First-principles data

hexagonal LaBr₃ (P6₃/m); AM05; energy of formation: -1.99 eV per atom [measured: formation enthalpy = -907.3 kJ/mol, or -2.351 eV/atom (powder, 298.15 K, solution calorimetry in HCl)]